Simulation summary

[r²SCAN] Bi3S4 (R-3m): median-to-maximum ratio of the plasma frequencies along the three principal axes = 1, flat-surface solar absorptance = 56 %, T_vis (daylight, 10 nm thick film) = 35 %, LSPR quality factor −ε′/ε″ (λ = 633 nm) = 0.00, reflectance (633 nm) = 34 %, polarization contrast in reflectance at 633 nm = 4 points
[r2SCAN, from the elastic constants] MoMg3N4 (Pmn2_1): polycrystalline P-wave velocity VP = 7.54 km/s, vt (polycrystal) = 4.04 km/s, ΘD (elastic) = 572 K
[an independent-particle absorption spectrum (r2SCAN, shifted to HSE06's gap)] W2InNaO8 (P2/c), gap: HSE06, wavelength: 589, thickness: 500: calculated optical absorption edge minus bandgap = 0.05 eV, index of refraction at 589 nm = 2.11, 589 nm birefringence = 0.064
[HSE] VBiPbO5 (C2/m): calculated direct gap Eg^dir = 3.93 eV
[AMSET (on r2SCAN's bands)] ZnNa2Si3O8 (P2_1): electron mobility in the photodiode = 20.9 cm² V⁻¹ s⁻¹, μp in the photodiode = 0.9 cm² V⁻¹ s⁻¹
[r2SCAN+rVV10] Pb3As2 (R-3m): volumetric mass density = 8.94 g/cm^3, energy relative to competing phases = -20 meV atom⁻¹, cohesion energy = 3.19 eV/atom, density of states at the Fermi level = 0.17 per eV per atom
[r²SCAN] ScMgGdO4 (Pnma): calculated VBM–CBM gap = 3.6 eV
[r²SCAN] SnRh3 (P6_3/mmc): incompressibility = 223 GPa
[r2SCAN+U] rodolicoite (FePO4): maximum on-site magnetic moment = 3.86 μ_B, magnetisation μ0M = 0.00 T, ferromagnetic stabilization energy relative to the lowest competing magnetic order = -16 meV per magnetic atom [observed: FePO4 (Pnma): ordered moment 4.15 μB (for Fe, at 2 K, by neutron diffraction, on a powder)]
[anisotropic Eliashberg theory in r2SCAN] Cu2Ba3Li5 (P4/mbm): Tc (anisotropic Eliashberg, r2SCAN, any SOC correction included) = 0.0 K
[GGA-PBEsol] ZrScN2 (P4/mmm): electron-phonon resistivity at room temperature along the direction of highest conductivity = 9.25 micro-ohm cm, ratio of the resistivity along the least conductive direction to that along the most conductive = 1.06, ρph(77 K) from Ziman's resistivity formula = 0.46 micro-ohm cm, temperature coefficient of resistivity (TCR) due to electron-phonon scattering at room temperature = 0.491 % per K, electron momentum relaxation time at room temperature (Drude model) = 11.4 fs, DFT-PBEsol intraband plasma frequency = 6.68 eV
[HSE06, on the structure from r2SCAN] W3Sr5O14 (Aea2): optical dielectric constant ε∞ calculated with HSE06 = 3.88
[strained cells' levels (r2SCAN, without spin-orbit coupling)] LiKO (Cmce), temperature: 300, bands: hse06, carriers: electrons, doping: 19: electron deformation potential = 2.8 eV
[r²SCAN] AlZnSbTe(11-21) (P3m1) (remark: may be polar): specific surface energy = 0.6 J/m²
[r²SCAN] Lu(SeO3)Cl (Pnma): largest principal value of the r2SCAN BTE lattice thermal conductivity tensor at room temperature = 3.78 W/mK
[r²SCAN] AgTbSb2 (P4/nmm): E_f = -0.7 eV/atom
[r²SCAN] Al5Ti4(301) (I4/mmm): specific surface energy = 1.7 J/m²
[r²SCAN] Hf8C5 (R-3m): rigidity modulus = 116 GPa, Young modulus = 287 GPa
[r²SCAN] KSH (P2_1/m): total magnetic moment per atom = 0.0 μB/atom
[HSE] Al3CuAs2Se2 (P-4m2): minimum vertical separation between the two lowest conduction bands near the CBM (HSE06, up to 5 eV) = 0.00 eV
[r2SCAN+U] α-V2O5 (Pmmn): static dielectric constant = 16 [observed: static permittivity 13.8]
[Boltzmann equation in r2SCAN] MgZn4Te5 (P3m1): max-to-min anisotropy ratio of the phonon thermal conductivity at room temperature from r²SCAN BTE calculations = 1.54, r2SCAN BTE phonon thermal conductivity κph in the direction of poorest heat conduction at room temperature = 7.65 W/mK, average relative linewidth ⟨Γ/ω⟩ at room temperature from the r2SCAN phonon Boltzmann equation = 0.95 %, BTE-calculated mean phonon thermal conductivity κph at room temperature using the r²SCAN functional = 10.38 W/mK
[r2SCAN, with independent particles] tetragonal WB: film k at 365 nm = 2.69, index of refraction of the film at 365 nm = 2.28
[GGA-PBEsol] CoScSi (Pnma): volumetric mass density = 5.16 g/cm^3, energy relative to competing phases = -67 meV atom⁻¹, density of states at the Fermi level = 0.50 per eV per atom